Computed values

Crystal & Space group & Case & Method & Remark & Result & measured \\
\hline
tetradymite-type Sb2SeTe2 & R-3m & Mo substituting for Sb, 1 in 14 & DFT (LDA) & doubtful: it includes the strain energy of another functional's geometry & substitutional energy 1.27 eV & - \\
Ca3Ag3As2Sb & #157 & neutral Ag antisite on the As site (AgAs), 27-atom supercell, referenced to the pure elements & DFT (r2SCAN) & - & defect formation energy 3.11 eV & - \\
MgMn6Sn6 & #191 & Si-on-Sn substitution (SiSn) (site 1 of 3), 16.7% Si doping & DFT-PBEsol & - & lattice parameter along the a axis 5.310 Å; lattice constant c 8.547 Å; average nearest-neighbor distance at the 6-coordinate dopant site 2.514 Å; ΔV_atom/V_atom -4.682 % & - \\
Ba3ScIr2O9 & P-3m1 & - & hybrid DFT (HSE06) & - & highest spin moment of any atom 0.882 μ_B & - \\
Sr2CuO3 & #71 & - & DFT (r2SCAN) & - & lattice parameter along the a axis 3.510 Å; lattice constant b 3.928 Å; lattice constant c 12.59 Å & a = 3.503, b = 3.916, c = 12.716 Å (diffraction, on the paper's own axes) \\
Ta2W5(0001) surface & #166 & 12.9 Å slab & DFT-PBEsol & - & surface energy σ 3.76 J m⁻² & - \\
KMnCl3 & I4/mcm & - & hybrid DFT (HSE06) & - & calculated largest E_g near the Fermi energy 5.486 eV; calculated energy gap between occupied and unoccupied states 5.486 eV; highest spin moment of any atom 4.592 μ_B & KMnCl3 (β, Pnma): ordered moment = 3.78 μB (for Mn, spiral magnetic structure) \\
Hf2Mn3Ga(10-10) surface & #194 & 8.5 Å slab & HSEsol & - & work function Φ 4.13 eV & - \\
FeSn & Cmmm & - & hybrid DFT (HSE06) & - & DOS near E_F (about ±0.4 eV) 0.314 states/eV per atom; spin polarisation of the electronic states near the Fermi level -6.15 %; highest spin moment of any atom 2.795 μ_B & FeSn (hexagonal, P6/mmm): ordered moment = 1.5 μB (for Fe, neutron diffraction) \\
SrZnBiSb & #139 & - & hybrid DFT (HSE06) & doubtful: it includes the strain energy of another functional's geometry & heat of formation -0.62 eV atom⁻¹ & - \\
CsAu2P(010) surface & #63 & 7.2 Å slab & DFT (r2SCAN) & - & conduction band minimum below the vacuum level 1.86 eV & - \\
Ni2AgCuIn8 & #89 & - & MACE-MPA-0 (machine-learned potential) & - & B_0 62 GPa & - \\
NaBaGaF6 & #149 & Ag-on-Na substitution (AgNa), 1/6 substitution & GW (G0W0 from r2SCAN) & - & calculated largest E_g near the Fermi energy 7.311 eV; calculated energy gap between occupied and unoccupied states 7.311 eV & - \\
CrPd14Te & #123 & - & hybrid DFT (HSE06) & - & DOS near E_F (about ±0.4 eV) 0.673 states/eV per atom; spin polarisation of the electronic states near the Fermi level 39.34 %; highest spin moment of any atom 3.621 μ_B & - \\
MgCu3Zn9 & P-1 & neutral Cu vacancy (next to 2 Cu and 8 Zn), 26-atom cell & DFT (r2SCAN) & - & average outward movement of the atoms coordinating the defect site -0.056 Å; maximum host-atom displacement Δr_max 0.134 Å & - \\
Sc3Cu4Sn2 & #157 & neutral Cu-site vacancy (VCu) (6-fold site), periodic cell with 27 atoms & HSEsol & - & DOS near E_F (about ±0.4 eV) 0.467 states/eV per atom & - \\
Ba3P2O8 & R-3m & - & hybrid DFT (HSE06) & - & lattice parameter along the a axis 5.623 Å; lattice constant c 21.08 Å & a = 5.604 Å (single crystal, single-crystal diffraction) \\
wurtzite MgTe & P63mc & Na substituting for Mg, 1 in 18 & DFT-PBEsol & doubtful & total magnetic moment per cell 0.280 μ_B; highest spin moment of any atom 0.033 μ_B & - \\
melilite-type Be2Y2SiO7(100) surface & - & 7.3 Å slab & DFT-PBEsol & - & surface energy σ 1.33 J m⁻² & - \\
Pb2Sn4S3Se3 & P2/m & (110) surface, 3.6 Å film & DFT-PBEsol & - & surface energy σ 0.48 J m⁻² & - \\
Ta8Pt & #69 & - & v2-sregTM & - & DOS near E_F (about ±0.2 eV) 0.879 states/eV per atom & - \\
Nb3W5 & #229 & neutral H in an interstitial position (H_i), supercell of 32 atoms, under niobium-rich conditions & r2SCAN+SOC & doubtful: it includes the strain energy of another functional's geometry & defect formation energy 0.11 eV & - \\
Mg6IrZn & I4/mmm & Pt substituting for Ir, 20% Pt & optB88-vdW & - & DOS near E_F (about ±0.4 eV) 0.315 states/eV per atom & - \\
elpasolite Cs2NaLaCl6 & - & neutral Cs-site vacancy (VCs), 30-atom supercell, referenced to the pure elements & PET-OMat-S (machine-learned potential) & doubtful: the cell's symmetry or starting geometry may have kept it from a lower structure & defect formation energy 4.62 eV & - \\
Zr3Al2O & P4132 & - & DFT (LDA) & - & DOS near E_F (about ±0.4 eV) 0.511 states/eV per atom & - \\
Ti2ZrMoSe8 & - & S-on-Se substitution (SSe) (next to 1 Mo and 2 Ti) in a sheet, 1/16 substitution & optPBE-vdW & doubtful: it includes the strain energy of another functional's geometry & substitutional energy -0.47 eV & - \\
NbPtPd4(100) surface & #65 & 3.9 Å slab & DFT (r2SCAN) & - & DOS near E_F (about ±0.2 eV) 0.952 states/eV per atom & - \\
Sc3Mn2PdGe3 & #38 & - & MACE-MPA-0 (machine-learned potential) & not the ground state & cell volume per atom 16.8 Å³/atom & - \\
beta-W(110) surface & - & 11.6 Å slab & EAM (force field) & - & surface energy σ 2.02 J m⁻² & W (Im-3m): mean surface energy = 2.8 J/m² (crystal-vapor) \\
L12 NbIr3(311) surface & - & 7.0 Å slab & DFT (r2SCAN) & - & mean distance to the closest neighbouring atom 2.625 Å; height difference between the highest and lowest nuclei in the film 5.565 Å; separation of the closest pair of atoms 2.608 Å & - \\
Ba2YbReO6 & Fm-3m & N substituting for O, 1 in 24 & r2SCAN+SOC & doubtful: the run may have ended in a false, metastable or unconverged electronic or spin state & DOS near E_F (about ±0.4 eV) 1.075 states/eV per atom & - \\
Ta6GeSe11 & P3 & far pair & HSE06+D3(BJ) & doubtful: it includes the strain energy of another functional's geometry & E_int of the pair (< 0 for attraction) -0.487 eV & - \\